First-principles data

Calculations on SnSi2O6 (C222, #21) (P = 4 GPa) with PET-OMAD-S+D3(BJ) (machine-learned potential) yield a mean atomic volume of 15 Å³/atom.
With GGA-PBE, we obtain for CsBe2BO3F2 (R32, #155) a mean atomic volume of 14 Å³/atom. When CsBe2BO3F2 (R32) is measured, the volume is 13.58 Å³/atom (293 K, diffraction).
Calculations on HgTe (mercuric telluride) (P63mc, #186) with GGA-PBEsol yield a mean atomic volume of 35 Å³/atom. Experiment gives HgTe (F-43m) a volume of 34.01 Å³/atom (diffraction).
With SevenNet-0 (machine-learned potential), we obtain for Nb2TiO6 (P-3m1, #164) a mean atomic volume of 10 Å³/atom.
With revPBE, we obtain for IrCo2CuAl2 (P-4m2, #115) (remark: not the ground state; doubtful) a mean atomic volume of 16 Å³/atom.
Calculations on 2H-copper gallium oxide (P63/mmc, #194) with MACE-MPA-0 (machine-learned potential) yield a mean atomic volume of 11 Å³/atom. In experiments on CuGaO2 (R-3m), the volume is 11.32 Å³/atom (diffraction).
With r²SCAN, we obtain for SbGa3AlP5 (R3m, #160) a mean atomic volume of 22 Å³/atom.
With PET-OMat-S (machine-learned potential), we obtain for Cr2Se3 (R-3) a mean atomic volume of 21 Å³/atom. Measurements on it find a volume of 19.49 Å³/atom (diffraction).
With Stillinger-Weber (force field), we obtain for Cd5HgS2Se4 (P3m1, #156) a mean atomic volume of 27 Å³/atom.
Calculations on BaCaTi2O6 (R3m) with SevenNet-l3i5+D3(BJ) (machine-learned potential) yield a mean atomic volume of 12 Å³/atom.
Calculations on Li5NCl2 (R-3m, #166) (P = 6 GPa) with GGA-PBEsol yield a mean atomic volume of 12 Å³/atom.
Calculations on TiMoS2Se2 (P3m1) (+1.5% uniaxial strain along [11-20]) with LDA yield a mean atomic volume of 19 Å³/atom.
Calculations on Sb3N5 (Imm2) with PET-OMat-S (machine-learned potential) yield a mean atomic volume of 14 Å³/atom.
With GGA-PBEsol, we obtain for YAl7N8 (P4/mmm, #123) a mean atomic volume of 9 Å³/atom.
Calculations on Zr6FeTeS (P-6, #174) with r²SCAN yield a mean atomic volume of 20 Å³/atom.
Calculations on La2NiZnSb4 (P-4m2, #115) (under biaxial strain of -2.4% in the (110) plane) with GGA-PBE yield a mean atomic volume of 25 Å³/atom.
Calculations on PbMgSeTe (R3m, #160) with rVV10 yield a mean atomic volume of 33 Å³/atom.
With GGA-PBEsol, we obtain for Ba2LaTaS6 (Fm-3m, #225) (P = 4 GPa) a mean atomic volume of 26 Å³/atom.
Calculations on rocksalt zirconium mononitride (Fm-3m, #225) with GGA-PBE yield a mean atomic volume of 12 Å³/atom. When it is measured, the volume is 11.99 Å³/atom (diffraction).
Calculations on hexagonal close-packed lanthanum with r²SCAN yield a mean atomic volume of 38 Å³/atom. Experiment gives La (Fm-3m) a volume of 37.13 Å³/atom (diffraction).
Calculations on YTaO4 (yttrium tantalate) (P-4m2, #115) with MACE-MPA-0+D3(BJ) (machine-learned potential) yield a mean atomic volume of 11 Å³/atom. Experimentally, YTaO4 (P2/c) has a volume of 12.21 Å³/atom (diffraction).
Calculations on In2GaAlN4 (I-42m, #121) with GGA-PBE yield a mean atomic volume of 13 Å³/atom.
Calculations on BiSb3S6 (R3m, #160) with PET-OMAD-S+D3(BJ) (machine-learned potential) yield a mean atomic volume of 23 Å³/atom.
With GGA-PBE, we obtain for MnSnSe3 (R3) (-2% uniaxial strain along [0001]) a mean atomic volume of 24 Å³/atom.
With PET-MAD-S 1.6 (machine-learned potential), we obtain for Nb4VC2N3 (P-6m2, #187) a mean atomic volume of 11 Å³/atom.
Calculations on W2MoReS8 (P-6m2) (+2% biaxial strain in the (0001) plane) with PBE+D3(BJ) yield a mean atomic volume of 18 Å³/atom.
With GGA-PBE, we obtain for SrAl3Ga (F222, #22) a mean atomic volume of 22 Å³/atom.
Calculations on Pt2AuAg (P2/m, #10) with MACE-MPA-0 (machine-learned potential) yield a mean atomic volume of 17 Å³/atom.
Calculations on ZnCr2O4 (Fd-3m) (spins ferromagnetic) with GGA-PBEsol yield a mean atomic volume of 10 Å³/atom. Experimentally, ZnCr2O4 (Fd-3m) has a volume of 10.32 Å³/atom (298 K, diffraction).
Calculations on VMn3O8 (Pmmm) (+0.5% biaxial strain in the (010) plane) with GGA-PBE yield a mean atomic volume of 10 Å³/atom.
Calculations on Sc2InAlN4 (R-3m, #166) (ordering with R-3m symmetry, 20% of pairs unlike) with PET-MAD-S 1.6 (machine-learned potential) yield a mean atomic volume of 11 Å³/atom.
With MACE-MPA-0 (machine-learned potential), we obtain for Zr3Ta3Mo2Si4 (Amm2, #38) a mean atomic volume of 17 Å³/atom.